Calculated properties

Measurements on unstrained Li3Sb (β, Fm-3m) find a band gap of 1.25 eV.
Task: estimate the GLLB-SC result for beta-Li₃Sb (+3.6% shear strain between [001] and [110]).
Answer: calculated bandgap 1.50 eV

Task: estimate the GGA-PBEsol result for NbSiC2 (P-4m2).
Answer: elastic stiffness coefficient c13 150.1 GPa, elastic stiffness coefficient c33 318.0 GPa, elastic stiffness coefficient c44 53.54 GPa, ν_H 0.393, v_L (polycrystal) 7.248 km s⁻¹ and transverse wave speed c_T in a polycrystalline solid 3.044 km s⁻¹

Task: estimate the GGA-PBEsol result for ferroelectric NaNO₂ (+0.75% shear strain between [010] and [100]).
Answer: VRH shear modulus G 11.64 GPa, E_VRH 30.49 GPa, strain energy per atom 0.023 meV/atom, shear stress σ_s 0.081 GPa and ν_H 0.310

Task: estimate the DFT-LDA result for YRbTe₂ (R-3m, #166).
Answer: Debye temperature from elastic constants 197.9 K

In experiments on SiC (α, P63mc), the electron mass is 0.6 m_e (averaged effective mass).
Q: What does GGA-PBEsol give for SiC (P3m1)?
A: The electron band mass is 0.35 m_0.

Q: What does optB88-vdW give for SnCs₂Br₅Cl (I4mm, #107)?
A: The electron band mass is 0.33 m_0.

Task: estimate the GGA-PBE result for L12 Al₃Sc (at 5 GPa).
Answer: V/N 16.4 Å³/atom

Q: What does GGA-PBE give for L12 Cu₃Pt (at 4.5 GPa)?
A: The V/N is 12.7 Å³/atom.

Experiment gives GaLiTe2 (I-42d) at ambient pressure a highest zone-centre phonon of 340 cm⁻¹ (Raman and infrared spectra).
Q: What does GGA-PBEsol give for chalcopyrite GaLiTe₂ (at 2 GPa) (remark: without LO-TO splitting)?
A: The highest optical phonon frequency at Γ is 366 cm^-1.

Task: estimate the r²SCAN result for RuWSi (F-43m, #216).
Answer: v_L (polycrystal) 5.805 km s⁻¹, transverse wave speed c_T in a polycrystalline solid 2.895 km s⁻¹ and Debye temperature from elastic constants 382.2 K

Task: estimate the GGA-PBEsol result for NaS4I (I41/amd).
Answer: V/N 27.6 Å³/atom

Task: estimate the PBEsol+D3 result for defect chalcopyrite Ga₂CdSe₄.
Answer: directional harmonic mean hole mass ⟨1/m_h*⟩⁻¹ 0.286 m_0